GGA-PBEsol predicts that pyrochlore Lu2Ti2O7 in Fd-3m (at 6 GPa) (remark: without LO-TO splitting) has a top zone-centre optical mode of 813 cm-1.
r2SCAN meta-GGA predicts that KFrF2 in R-3m, no. 166 ((0001)-plane biaxial strain: -3.6%, cell clamped out of plane) (remark: without LO-TO splitting) has a top zone-centre optical mode of 266 cm-1.
rev-vdW-DF2 predicts that fluorite-type PtSn2 in Fm-3m (remark: without LO-TO splitting) has a top zone-centre optical mode of 135 cm-1.
r2SCAN meta-GGA predicts that B2 RuAl in Pm-3m (remark: without LO-TO splitting) has a top zone-centre optical mode of 323 cm-1.
HSE06 hybrid DFT predicts that zinc diarsenide in Pna21, no. 33 (remark: without LO-TO splitting) has a top zone-centre optical mode of 278 cm-1.
PET-MAD-S 1.6 (machine-learned potential) gives Ga3Ru2Sr in P6/mmm, no. 191 (remark: without LO-TO splitting) a top zone-centre optical mode of 251 cm-1.
SevenNet-0 (machine-learned potential) predicts that Ba2O5I in C2, no. 5 (remark: without LO-TO splitting) has a top zone-centre optical mode of 649 cm-1.
GGA-PBEsol predicts that ordered YSc0.5Al0.5N2 in R3m, no. 160 (remark: without LO-TO splitting) has a top zone-centre optical mode of 637 cm-1.
GGA-PBEsol predicts that SnPb4Se3Te2 in R3m, no. 160 (remark: without LO-TO splitting) has a top zone-centre optical mode of 143 cm-1.
GGA-PBEsol predicts that Li2Al in Cmcm (remark: without LO-TO splitting) has a top zone-centre optical mode of 405 cm-1.
GGA-PBEsol predicts that Ca2SrNAs in P4/mmm, no. 123 (remark: without LO-TO splitting) has a top zone-centre optical mode of 336 cm-1.
r2SCAN meta-GGA gives magnesium tin nitride in I41/amd, no. 141 (remark: without LO-TO splitting) a top zone-centre optical mode of 603 cm-1.
SevenNet-0 (machine-learned potential) predicts that InSc2N in R-3m, no. 166 (remark: without LO-TO splitting) has a top zone-centre optical mode of 444 cm-1.
r2SCAN meta-GGA predicts that Al2AsSb in I-42d (-1.2% biaxial strain in the (001) plane) (remark: without LO-TO splitting) has a top zone-centre optical mode of 374 cm-1.
HSE06 hybrid DFT predicts that ordered Cd0.25Hg0.25Zn0.5Se in P-42m, no. 111 (remark: without LO-TO splitting) has a top zone-centre optical mode of 196 cm-1.
GGA-PBEsol predicts that RuCuAg2 in I-4m2, no. 119 (remark: without LO-TO splitting) has a top zone-centre optical mode of 220 cm-1.
HSE06 hybrid DFT gives MgRuY2 in P4/mmm, no. 123 (remark: without LO-TO splitting) a top zone-centre optical mode of 202 cm-1.
HISS predicts that delafossite CoPdO2 (remark: without LO-TO splitting) has a top zone-centre optical mode of 791 cm-1. In experiments on CoPdO2 (R-3m), the highest zone-centre phonon is 730 cm⁻¹ (delafossite, single crystal).
MACE-MPA-0 (machine-learned potential) gives ZnCdSn2P3As in P1 (remark: without LO-TO splitting) a top zone-centre optical mode of 315 cm-1.
GGA-PBEsol predicts that CaCu2O4 in Pmna (remark: without LO-TO splitting) has a top zone-centre optical mode of 693 cm-1.
r2SCAN meta-GGA gives Ni3Ge in P63/mmc, no. 194 (uniaxially strained by -2.4% along [1-100]) (remark: without LO-TO splitting) a top zone-centre optical mode of 307 cm-1.
r2SCAN meta-GGA gives ordered In0.5Ga0.5N in P3m1, no. 156 (remark: without LO-TO splitting) a top zone-centre optical mode of 661 cm-1.
r2SCAN meta-GGA predicts that NbNS in Immm, no. 71 (remark: without LO-TO splitting) has a top zone-centre optical mode of 950 cm-1.
LC-ωPBE predicts that CsRbPdF4 in Pmmm (remark: without LO-TO splitting) has a top zone-centre optical mode of 522 cm-1.